Simulation summary

compound	symmetry	case	method	remark	result	measured
bridgmanite (MgSiO3)	-	-	DFT (r2SCAN)	without LO-TO splitting	maximum zone-center phonon frequency (no LO-TO splitting) 862 cm^-1	MgSiO3 (R-3): highest zone-centre phonon 802 cm⁻¹ (powder, 293 K, Raman spectroscopy)
orthorhombic BaCaAg4Si4	Cmmm	-	DFT-PBEsol	-	minimum optical phonon frequency ω_min at the Γ point (imaginary modes negative) 73.51 cm^-1	-
orthorhombic TiWRu2	Cmcm	-	PET-OMat-S (machine-learned potential)	-	compression modulus 245 GPa	-
trigonal Hf2SnSe6	P-3m1	+1% (0001) biaxial strain	r2SCAN+D3(BJ)	-	calculated E_g (direct) 1.431 eV	-
ScIn3O6	P-6m2	-	SevenNet-l3i5 (machine-learned potential)	without LO-TO splitting	maximum zone-center phonon frequency (no LO-TO splitting) 600 cm^-1	-
CaPd3B	P4mm	-	hybrid DFT (HSE06)	-	elastic stiffness c33 167.0 GPa; elastic stiffness c44 8.05 GPa; Poisson's ratio (Hill) 0.413	-
orthorhombic AgCu2PS4	Pmn21	uniaxial strain ε = +0.8% along [010]	GW (G0W0@HSE06)	-	calculated bandgap energy 2.45 eV	-
In3Ga2N4As	R3m	+2.25% uniaxial strain along [0001], other dimensions held	PET-OMAD-S (machine-learned potential)	without LO-TO splitting	maximum zone-center phonon frequency (no LO-TO splitting) 626 cm^-1	-
tetragonal Ta2VCu	P42/mmc	-	DFT (r2SCAN)	-	formation enthalpy 0.14 eV per atom	-
rhombohedral Sr2LaNbO6	R-3	-	RS-DDH	-	calculated E_g (direct) 5.660 eV	-
kusachiite (Bi2CuO4)	-	-	hybrid DFT (HSE06)	not the ground state	net magnetization 0.14 Bohr magnetons per atom	-
rhombohedral Sr4Te3	R-3m	uniaxial strain ε = -1% along [11-20]	DFT (r2SCAN)	without LO-TO splitting	maximum zone-center phonon frequency (no LO-TO splitting) 152 cm^-1	-
orthorhombic NaMg2InSe2S2	Fmm2	-	vdW-DF3-opt2	-	compression modulus 42 GPa	-
FeMnPt3Ni4	Imm2	-	MACE-MPA-0 (machine-learned potential)	-	volume per atom 13.1 Å^3/atom	-
rhombohedral BaSrPCl	R3m	-	DFT-PBEsol	-	elastic stiffness c33 42.31 GPa; elastic stiffness c44 19.11 GPa; Poisson's ratio (Hill) 0.261; longitudinal acoustic velocity (polycrystalline average) 3.839 km/s; isotropic aggregate V_S 2.185 km/s; θ_D from the mean sound velocity 229.1 K	-
MgLaRhSi2	I-4m2	-	DFT-PBEsol	-	volume per atom 18.4 Å^3/atom	-
anti-CdI2-type Ti2O	-	shear strain of +1.5% between the [11-20] and [1-100] directions	DFT-PBEsol	-	minimum optical phonon frequency ω_min at the Γ point (imaginary modes negative) 157.0 cm^-1	-
cubic BaRaCaSeO6	F-43m	-	vdW-DF2	doubtful	hole eff. mass (directional harmonic avg.) 1.915 mₑ	-
YMoN3	Ama2	+0.75% biaxial strain in the (010) plane	DFT-PBEsol	-	volume per atom 14.5 Å^3/atom	-
tetragonal NbIrCo2	P4/mmm	-	HSEsol	-	θ_D from the mean sound velocity 533.2 K	-
orthorhombic BeCdSSe	Pmc21	-	PET-MAD-S 1.6 (machine-learned potential)	-	compression modulus 68 GPa	-
monoclinic Be2Zn4S2TeSe3	C2	-	SevenNet-l3i5+D3(BJ) (machine-learned potential)	-	formation enthalpy -0.69 eV per atom	-
RhPdCuAl	F-43m	+3% biaxial strain in the (111) plane, other dimensions held	PET-OMAD-S (machine-learned potential)	without LO-TO splitting	maximum zone-center phonon frequency (no LO-TO splitting) 281 cm^-1	-
tetragonal Zr3ScAu4	I4mm	-	MACE-MPA-0 (machine-learned potential)	-	formation enthalpy -0.53 eV per atom	-